Simulation summary

| Crystal | Space group | Case | Functional | Remark | Volume [Å3/atom] | observed |
|---|---|---|---|---|---|---|
| YGG (yttrium gallium garnet) | - | - | r2SCAN | - | 11.6 | volume = 11.55 Å³/atom (diffraction) |
| Ga4P2AsSb | P3m1 | (0001) in-plane biaxial strain of -1.5% | PBEsol | - | 22.2 | - |
| Ni7Ge | Fm-3m | - | PBEsol | - | 10.7 | - |
| bismuth diselenide | P-1 | pressure: 2 GPa | PET-OMat-S+D3(BJ) (machine-learned potential) | - | 26.5 | - |
| Y2Pd3ZnSi4 | P-4m2 | - | HSE06 | - | 17.0 | - |
| strontium peroxide | I4/mmm | uniaxial strain ∥ [100]: -2% | PBEsol | - | 13.5 | unstrained SrO2 (I4/mmm): volume = 13.76 Å³/atom (diffraction) |
| FeNi2Sb | Fm-3m | - | PET-OMat-S (machine-learned potential) | not the ground state | 13.5 | - |
| magnesia | Pm-3m | - | MACE-MPA-0 (machine-learned potential) | - | 9.1 | MgO (Fm-3m): volume = 9.34 Å³/atom (diffraction) |